Calculated properties

We ran PET-MAD-S 1.6 (machine-learned potential) on cubic Si3Sb4 (space group I-43d) (remark: without LO-TO splitting) and found that its maximum zone-center phonon frequency (no LO-TO splitting) is 349 cm-1. We ran DFT (PBEsol) on orthorhombic Ta2NbC3 (space group Amm2) and found that its volumetric mass density is 11.99 g/cc, its mean nearest-neighbor separation is 2.251 Å, its lattice constant a is 2.858 Å, its b-axis lattice constant is 3.026 Å, its c-axis lattice parameter is 15.72 Å and its ⟨d⟩ from the C site to its 6 NNs is 2.257 Å. When trigonal LiAu2 (space group P-3m1) is calculated with DFT (PBEsol), the lattice constant a is 2.824 Å, the c-axis lattice parameter is 6.838 Å, the volumetric mass density is 14.10 g/cc, the mean nearest-neighbor separation is 2.685 Å, the shortest Li–neighbor distance in the first coordination shell is 2.685 Å and the distance from lithium to the furthest atom in its first coordination sphere is 2.824 Å. When orthorhombic PdAg2ZnAl4 (space group Amm2) ((010) in-plane biaxial strain of -1.6%) is calculated with WC (remark: doubtful), the strain-induced change in total energy is 2.360 meV atom⁻¹. We ran DFT (PBE) on monoclinic ZrNbGe2Si2 (space group C2) and found that its DOS within ~0.2 eV of EF is 0.273 states/eV per atom. When cubic Cu2PdSn (space group Fm-3m) is calculated with SevenNet-l3i5 (machine-learned potential), the elastic modulus C11 is 96.06 GPa, the elastic modulus C12 is 128.1 GPa and the elastic modulus C44 is 39.24 GPa. We ran PBE+D3(BJ) on monoclinic hafnium(IV) chloride (space group P2/c) and found that its atomic volume is 27 Å³/atom. Experiment gives it a volume of 27.35 Å³/atom (diffraction). When VTaWC3 (space group P3m1) is calculated with DFT (PBEsol), the atomic volume is 10 Å³/atom. We ran PBE+D3(BJ) on TaHfTe4 (space group P2/m) and found that its ⟨d⟩ from the Hf site to its 6 NNs is 2.846 Å. When a two-dimensional (2D) nanosheet of scandium sesquitelluride (uniaxial Δa/a0 = +1%, with a the shortest lattice vector) is calculated with PET-MAD-S 1.6 (machine-learned potential), the softest optical mode frequency at q = 0 (negative if unstable) is 45.84 cm-1. We ran HSE06 hybrid DFT on a two-dimensional (2D) nanosheet of MoSeTe (remark: doubtful: the step to a band edge, which was taken from another method's bands, may not hold here) and found that its ionization potential (IP) is 4.3 eV. When monoclinic Al6P3As2Sb (space group C2) (under +3.6% shear between [010] and [001]) is calculated with GLLB-SC, the hole effective mass mh* harmonically averaged over directions is 0.324 m₀. We ran PET-OMat-S (machine-learned potential) on tetragonal TaRuCoIn (space group P4mm) and found that its formation energy from the elements is -0.2 eV per atom. When tetragonal SrTiO3 (space group I4/mcm) (-1.2% biaxial strain in the (001) plane) is calculated with DFT (PBE), the atomic volume is 12 Å³/atom. In the lab, unstrained SrTiO3 (I4/mcm) shows a volume of 11.84 Å³/atom (diffraction). When trigonal WSn3Se8 (space group P-3m1) is calculated with DFT-LDA (remark: doubtful: it includes the strain energy of another functional's geometry), the formation energy from the elements is -0.2 eV per atom. When cubic FeAu3 (space group Pm-3m) is calculated with PET-OMat-S (machine-learned potential) (remark: not the ground state), the polycrystalline shear modulus in the Voigt-Reuss-Hill approximation is 12.01 GPa, the modulus of elasticity (Hill average) is 34.96 GPa, the elastic modulus C11 is 138.1 GPa, the elastic modulus C12 is 127.8 GPa, the elastic modulus C44 is 20.90 GPa and the VRH Poisson's ratio is 0.456. When tetragonal RuCo2NiSi8 (space group P4/mmm) is calculated with GFN1-xTB (tight binding) (remark: doubtful: it relaxed to a cell whose proportions differ from the given one's by over 8%), the atomic volume is 15 Å³/atom. We ran DFT (PBEsol) on HfSiO4 (space group P-6m2) and found that its average electron effective mass is 0.65 m₀. We ran DFT (PBEsol) on cubic dititanium carbide ((110) in-plane biaxial strain of -0.8%) and found that its atomic volume is 13 Å³/atom. We ran revPBE on monoclinic titanium orthosilicate (space group C2) (remark: doubtful) and found that its hole effective mass mh* harmonically averaged over directions is 1.758 m₀. We ran vdW-DF on Ge2Fe2O5 (space group P-3m1) and found that its DOS within ~0.2 eV of EF is 0.524 states/eV per atom, its spin polarisation near the Fermi level is -45.78 % and its largest single-site spin moment (m_max) is 3.763 μ_B. When rhombohedral RuCo3GeSi3 (space group R3) is calculated with r2SCAN meta-GGA, the atomic volume is 12 Å³/atom. We ran rev-vdW-DF2 on rhombohedral ZrSi3C2Ge2 (space group R3m) and found that its volumetric mass density is 4.714 g/cc, its mean nearest-neighbor separation is 2.163 Å, its lattice constant a is 3.085 Å, its c-axis lattice parameter is 44.21 Å and its average distance from the Zr site to its first coordination shell is 2.222 Å. When GaAl2InO6 (space group R3) (+0.75% shear strain between [1-100] and [0001]) is calculated with GLLB-SC (remark: doubtful: the differences between the cells may be largely numerical noise or rounding), the average electron effective mass is 0.35 m₀. When orthorhombic ZrWC (space group Ima2) is calculated with RPBE, the formation energy from the elements is 0.1 eV per atom. We ran r2SCAN meta-GGA on trigonal Ga5BN4P2 (space group P3m1) and found that its DOS within ~0.4 eV of EF is 0.041 states/eV per atom. We ran r2SCAN meta-GGA on Y2PN (space group P4/mmm) and found that its polycrystalline shear modulus in the Voigt-Reuss-Hill approximation is 84.37 GPa, its modulus of elasticity (Hill average) is 202.2 GPa, its elastic modulus C11 is 220.3 GPa, its elastic modulus C12 is 65.23 GPa, its elastic modulus C13 is 47.68 GPa and its elastic modulus C33 is 242.6 GPa. When a two-dimensional (2D) nanosheet of Zr2VWSe8 is calculated with r2SCAN meta-GGA (remark: not the ground state), the work function Φ is 5.3 eV. We ran DFT-LDA on rhombohedral In3Ga4As7 (space group R3m) and found that its atomic volume is 25 Å³/atom. We ran SevenNet-0 (machine-learned potential) on Ti2AgCu3 (space group P3m1) and found that its softest optical mode frequency at q = 0 (negative if unstable) is 47.01 cm-1. We ran DFT (PBE) on La2Co3AuSi4 (space group P-4m2) and found that its DOS within ~0.2 eV of EF is 0.650 states/eV per atom, its spin polarisation near the Fermi level is 14.00 % and its largest single-site spin moment (m_max) is 1.116 μ_B. We ran DFT (PBE) on SrZrO3 (space group R3m) (on the lattice of SrTiO3) and found that its softest optical mode frequency at q = 0 (negative if unstable) is -131.5 cm-1.